Computed values

An atomically thin sheet of InBCO was studied in AM05 (remark: without LO-TO splitting), where its ω$_{max}$(Γ) equals 842 1/cm.
Within PET-MAD-S 1.6 (machine-learned potential), Ti7Nb (Im-3m) (remark: without LO-TO splitting) is found to have an ω$_{max}$(Γ) of 229 1/cm.
Within PBE+D3(BJ), cassiterite (stannic oxide) (+2.25% shear strain between [100] and [001]) (remark: without LO-TO splitting) is found to have an ω$_{max}$(Γ) of 711 1/cm. Experimentally, unstrained SnO2 (rutile, P42/mnm) has a highest zone-centre phonon of 782 cm⁻¹ (single crystal, B2g).
Ga$_3$P$_2$As (No. 156) was studied in SevenNet-l3i5 (machine-learned potential) (remark: without LO-TO splitting), where its ω$_{max}$(Γ) equals 341 1/cm.
rock-salt PbTe (Fm-3m) (-2.4% uniaxial strain along [001]) was studied in DFT (PBE) (remark: without LO-TO splitting), where its ω$_{max}$(Γ) equals 69 1/cm. Experimentally, unstrained PbTe (Fm-3m) has a highest zone-centre phonon of 31.7 cm⁻¹ (a transverse optical mode, at 300 K).
Within MACE-MPA-0 (machine-learned potential), TaZn$_2$ intermetallic (No. 227) (remark: without LO-TO splitting) is found to have an ω$_{max}$(Γ) of 306 1/cm.
Within PET-MAD-S 1.6 (machine-learned potential), Lu$_6$AuIn intermetallic (No. 200) (remark: without LO-TO splitting) is found to have an ω$_{max}$(Γ) of 170 1/cm.
Within PET-MAD-S 1.6 (machine-learned potential), Tl$_2$SnPbI$_6$ (thallium tin lead iodide) (No. 123) (remark: without LO-TO splitting) is found to have an ω$_{max}$(Γ) of 131 1/cm.